DFT results

According to RPBE, Cu (Fm-3m) has a volume of 12.4 Å³ per atom. Experiment gives Cu (Fm-3m) a volume of 11.81 Å³/atom (diffraction).

At the r2SCAN+D4 level, KSb (#14) shows a volume of 37.9 Å³ per atom. When it is measured, the volume is 37.39 Å³/atom (diffraction).

According to OFR2, Cu2NiSn (Fm-3m) has a volume of 13.3 Å³ per atom. Measurements on it find a volume of 13.26 Å³/atom (diffraction).

At the RPBE level, magnesiochromite (magnesium chromite) shows a volume of 10.8 Å³ per atom. Measurements on it find a volume of 10.33 Å³/atom (diffraction).

According to AM05, rock-salt SrO (Fm-3m) has a volume of 17.0 Å³ per atom. As measured, it has a volume of 17.01 Å³/atom (diffraction).

According to SCAN, corundum-type titanium(III) oxide has a volume of 10.3 Å³ per atom. Measurements on it find a volume of 10.44 Å³/atom (diffraction).

At the HSE06+D3 level, Th2S3 (Pnma) shows a volume of 22.2 Å³ per atom. Experiment gives Th2S3 (Pnma) a volume of 23.61 Å³/atom (diffraction).

At the LDA level, gallium tribromide (GaBr3) (#14) shows a volume of 28.9 Å³ per atom. Experiment gives it a volume of 32.76 Å³/atom (diffraction).

According to r2SCAN, CeRhAs (Pnma) has a volume of 20.3 Å³ per atom. In experiments on it, the volume is 19.92 Å³/atom (diffraction).

According to r2SCAN+U, siderite (iron carbonate) has a volume of 9.8 Å³ per atom. Measurements on it find a volume of 9.75 Å³/atom (diffraction).

At the AM05 level, type-I clathrate K4Si23 shows a volume of 20.0 Å³ per atom. Measurements on it find a volume of 20.24 Å³/atom (diffraction).

According to revPBE+D3, antimony selenoiodide (SbSeI) (#62) has a volume of 29.7 Å³ per atom. When it is measured, the volume is 31.15 Å³/atom (diffraction).

At the HSE06+D3 level, alpha-bismuth niobate shows a volume of 13.5 Å³ per atom. Experiment gives it a volume of 13.83 Å³/atom (diffraction).

At the PBE+D3 level, CeNi2Al3 (#191) shows a volume of 15.8 Å³ per atom.

At the optB88-vdW level, CrB-type ZrPd shows a volume of 19.2 Å³ per atom.

At the revPBE level, rock-salt YS (Fm-3m) shows a volume of 21.5 Å³ per atom. In the lab, it shows a volume of 20.65 Å³/atom (diffraction).